First-principles data

* CdCrBO4 (Ccc2): PBE+U maximum local spin moment 2.920 μB
* TlAlF4 (P4/mmm), +3% uniaxial strain along [001]: GGA-PBEsol (remark: without LO-TO splitting) highest phonon wavenumber at q = 0 (without LO–TO splitting) 637 cm⁻¹
* In2GaP3 (Imm2), -1.6% axial strain in the [001] direction: r²SCAN calculated minimum direct energy gap 1.332 eV
* Ga2AsBi (P-4m2), at 1.5 GPa: r²SCAN calculated band gap 0.00 eV
* Cd2SSe (P4/mmm), -0.8% uniaxial strain along [001]: PBEsol+D3 E_strain 0.550 meV per atom, applied uniaxial stress (σ > 0 for tension) -1.098 GPa
* MnCoNi2 (Pmmm): BLYP density of electronic states g(E) within roughly 0.2 eV on either side of the Fermi level 0.933 states/eV per atom, average band velocity magnitude at EF 2.669 10⁵ m/s, spin polarisation in the vicinity of the Fermi level -24.24 %, maximum local spin moment 3.201 μB
* ReWS4 (P-6m2): LDA (VWN) density of electronic states g(E) within roughly 0.2 eV on either side of the Fermi level 0.579 states/eV per atom
* RbScHf2O6 (Amm2): GLLB-SC orientationally averaged effective hole mass (harmonic average) 2.193 mₑ
* 2H-WSe2, -1.6% axial strain in the [1-100] direction: GFN1-xTB (tight binding) mean atomic volume 18.6 Å3/atom [experiment: unstrained WSe2 (P63/mmc): volume 20.15 Å³/atom (diffraction)]
* PbSiCSn (P3m1), with the lattice vectors of GeSiCSn: LDA avg. NN distance rNN 2.200 Å, average distance from the Pb site to its first coordination shell 2.675 Å
* LaPb2TaO6 (C2/m), +1.2% (001) biaxial strain: r²SCAN mean atomic volume 15.6 Å3/atom
* MgPb4S3Se2 (Cm): mBJ calculated minimum direct energy gap 1.667 eV
* ordered In0.75Ga0.25P (Cmmm): WC calculated band gap 0.00 eV [experiment: In0.75Ga0.25P (P63mc): band gap 1.6 eV (nanostructure, 10 K, photoluminescence assigned to band-to-band emission)]
* TiVCo2Si2 (P21/m): r²SCAN density of electronic states g(E) within roughly 0.4 eV on either side of the Fermi level 0.703 states/eV per atom
* α-quartz SiO2 (P3221), -3.6% uniaxial strain along [0001], other dimensions held: LDA calculated minimum direct energy gap 5.865 eV [experiment: unstrained SiO2 (P42/mnm): optical gap 8.75 eV (single crystal, 290 K, optical absorption threshold)]
* AuMg (P63/mmc): LDA calculated band gap 0.00 eV
* HfCl4 (P2/c), +1% [001] uniaxial strain, lateral dimensions fixed: GLLB-SC (remark: doubtful) orientationally averaged effective hole mass (harmonic average) 1.872 mₑ
* ZrTaMo2Se8, two-dimensional (2D) nanosheet: GGA-PBE vacuum work function 5.48 eV
* CuAu-ordered Ga0.5Al0.5As (P-4m2): LDA (remark: doubtful) static dielectric constant ε0 13.4
* ordered W0.125Mo0.875N (P-6m2), -2% axial strain in the [1-100] direction: MACE-MPA-0 (machine-learned potential) E_strain 6.885 meV per atom, applied uniaxial stress (σ > 0 for tension) -11.21 GPa
* Ga2AlAs3 (P3m1), -2.4% (10-10) biaxial strain: GGA-PBE frequency of the lowest Γ-point optical mode (negative values denote imaginary frequencies) 51.43 cm⁻¹
* Au4In (P-6m2): r²SCAN+rVV10 ΔEf 0.02 eV/atom
* Hg2Cr3O8 (P4bm): r²SCAN maximum local spin moment 1.240 μB
* Sr3CaSe4 (Cmmm): PET-OMAD-S+D3(BJ) (machine-learned potential) mean atomic volume 27.5 Å3/atom
* Li2Ni3Ga (R-3m), +1% (10-10) biaxial strain: GGA-PBEsol mean atomic volume 12.8 Å3/atom
* Al2CTe (R3m): rev-vdW-DF2 C44 22.91 GPa
* rock-salt MnS: revPBE (remark: not the ground state) density of electronic states g(E) within roughly 0.2 eV on either side of the Fermi level 0.419 states/eV per atom, average band velocity magnitude at EF 4.665 10⁵ m/s, spin polarisation in the vicinity of the Fermi level 19.28 %, maximum local spin moment 4.254 μB [experiment: ordered moment 5 μB (α, for Mn, 4.2 K)]
* Zr2TiVSi4 (Pmm2): LDA density of electronic states g(E) within roughly 0.2 eV on either side of the Fermi level 0.541 states/eV per atom
* In2AlP2Sb (P3m1): PBE+D3(BJ) (remark: doubtful) density of electronic states g(E) within roughly 0.2 eV on either side of the Fermi level 0.054 states/eV per atom
* BaPbZr2O6 (Cm), -2.25% (100) biaxial strain: LDA calculated minimum direct energy gap 3.656 eV
* BaSrRu2O6 (P4/mmm): GGA-PBE unit-cell parameter a 4.010 Å, cell length c 8.012 Å, crystal density 6.741 g/cm^3, avg. NN distance rNN 2.160 Å
* HoNi4In4Ga4 (I4/mmm): GGA-PBE ΔEf -0.21 eV/atom